Computed values

- InAl3AsSb3 (P3m1), on the lattice of InGa3AsSb3: HSE calculated Eg^dir 0.280 eV
- ordered Mg₀.₄Cd₀.₆S (R3m, no. 160), (0001) plane strained biaxially by +1.5%: MS1 strain energy 3.292 meV atom⁻¹, average in-plane normal stress (+ tensile, − compressive) 1.547 GPa
- SrMgAl₄ (P6/mmm, no. 191), +1% strain applied along the [112̄0] axis: mBEEF (remark: doubtful: the k-mesh, or the interpolation on it, may be too coarse) strain energy -0.189 meV atom⁻¹, uniaxial normal stress (compression negative) 0.251 GPa
- rock-salt calcium telluride (Fm3̄m, no. 225): r²SCAN εs 11.5
- ZnO (P3m1): r2SCAN+D3(BJ)-ATM volume 11.7 Å3/atom [experimental value: ZnO (P63mc): volume 11.80 Å³/atom (diffraction)]
- CsLiCdTeSe (C222₁, no. 20): r²SCAN volume 31.9 Å3/atom
- LaScIn₂O₆ (R3̄, no. 148), -1.6% strain applied along the [112̄0] axis: HSE calculated Eg^dir 4.567 eV
- K2Ca2BiAs (P4mm), +1.5% biaxial strain in the (001) plane: DD-r2SCANH calculated Eg^dir 2.223 eV
- Hf₃ZrV₄Ge₄ (I4mm, no. 107): GGA-PBEsol isotropic aggregate VP 5.362 km/s, shear sound speed (polycrystalline) 2.924 km/s, Debye temperature (elastic) 384.0 K
- GeS2 (P41212): r²SCAN εs 9.0
- BaSrWMoO₈ (I4̄, no. 82): HSE volume 15.9 Å3/atom
- LiZrPtGa (F4̄3m, no. 216): HSE calculated Eg^dir 2.362 eV